Computed values

Within vdW-DF3-opt2, CuGePTe (R3m) is found to have a density of states N(E) averaged over approximately E$_{F}$ ± 0.2 eV of 0.331 states/eV per atom and an average Fermi velocity of 4.454 10⁵ m/s. Within GW (G0W0 from r2SCAN), Sr2AuN (R3m) is found to have a calculated energy band gap of 1.0 eV. ScZn$_{2}$Al$_{3}$ (P6/mmm) was studied in r²SCAN, where its density of states N(E) averaged over approximately E$_{F}$ ± 0.2 eV equals 0.436 states/eV per atom. SrNiGa$_{3}$ (I4mm) was studied in PBEsol, where its incompressibility equals 73 GPa. Pb$_{2}$MnI$_{6}$ (P$\bar{3}$1m) was studied in HISS, where its max. atomic spin moment m$_{s}$ equals 4.753 μ_B. Pt$_{2}$AuAl (P4/mmm) (constrained to the Pt$_{2}$CuAl lattice) was studied in HSE12, where its density of states N(E) averaged over approximately E$_{F}$ ± 0.2 eV equals 0.109 states/eV per atom. Hg$_{4}$CdSe$_{2}$Te$_{3}$ (Imm2) ((010)-plane biaxial strain: +1%) was studied in SOGGA, where its lowest optical phonon frequency at Γ (imaginary shown as negative) equals 19.16 cm^-1. VRu2Zn (P4/mmm) (at 16 GPa) was studied in HSE06, where its calculated energy band gap equals 0.0 eV. Within PBEsol, RbY2InS4 (P-6m2) (-1% biaxial strain in the (11-20) plane) is found to have a lowest optical phonon frequency at Γ (imaginary shown as negative) of 45.26 cm^-1, a mean electronic dielectric constant ε$_{∞}$ of 6.638 and a directionally averaged long-wavelength refractive index of 2.576. Within PET-OMAD-S (machine-learned potential), WTi$_{4}$ (C2/m) is found to have an incompressibility of 123 GPa. Within r2SCAN-L, CaTiF6 (Fm-3m) is found to have a ΔE$_{f}$ of -3.8 eV/atom. Within r²SCAN, Al$_{2}$Se$_{3}$ (Imm2) is found to have a cell volume per atom of 25 A^3/atom. Experimentally, Al2Se3 (Cc) has a volume of 24.63 Å³/atom (diffraction). Within PBEsol, CsAgMgTe$_{2}$ (I$\bar{4}$m2) is found to have a calculated energy band gap of 1.6 eV. Within rev-vdW-DF2, AlB$_{2}$N$_{3}$ (Cm) (at 12 GPa) is found to have a calculated energy band gap of 2.6 eV. Within r²SCAN, PbZn3TeSSe2 (Cm, No. 8) is found to have an ε(0) of 13. TiSe (P6$_{3}$/mmc) (uniaxial strain ε = +1% along [0001]) was studied in LDA, where its density of states N(E) averaged over approximately E$_{F}$ ± 0.2 eV equals 0.560 states/eV per atom, its average Fermi velocity equals 2.503 10⁵ m/s, its E$_{strain}$ equals 0.631 meV atom⁻¹ and its σ$_{uniaxial}$ (tensile > 0) equals 1.981 GPa. Within TM, KRhTe2 (R-3m) is found to have a ΔE$_{f}$ of -0.6 eV/atom. Within LDA, PbCdSnS$_{3}$ (P3m1) ((0001)-plane biaxial strain: -0.75%) (remark: doubtful: the gap is so narrow that the bands may be crossed or inverted) is found to have a calculated energy band gap of 0.1 eV. Within PET-OMat-S (machine-learned potential), Ti$_{4}$WIr$_{3}$ (I4/mmm) (remark: without LO-TO splitting) is found to have a highest optical phonon frequency at Γ of 341 cm^-1. Ga3Al2N4P (R3m) (+0.5% biaxial strain in the (10-10) plane) was studied in PET-OMAD-S (machine-learned potential), where its lowest optical phonon frequency at Γ (imaginary shown as negative) equals 71.09 cm^-1. Ti$_{5}$HfCN$_{5}$ (P3m1) was studied in vdW-DF2, where its density of states N(E) averaged over approximately E$_{F}$ ± 0.4 eV equals 0.434 states/eV per atom. In$_{2}$PBi (P3m1) was studied in PBEsol, where its cell volume per atom equals 31 A^3/atom. Within HSE03, Zr$_{2}$ZnSi$_{2}$ (C2/c) is found to have a calculated energy band gap of 0.0 eV. Within PBEsol, La$_{4}$Hf (R$\bar{3}$m) (at 2 GPa) (remark: without LO-TO splitting) is found to have a highest optical phonon frequency at Γ of 110 cm^-1.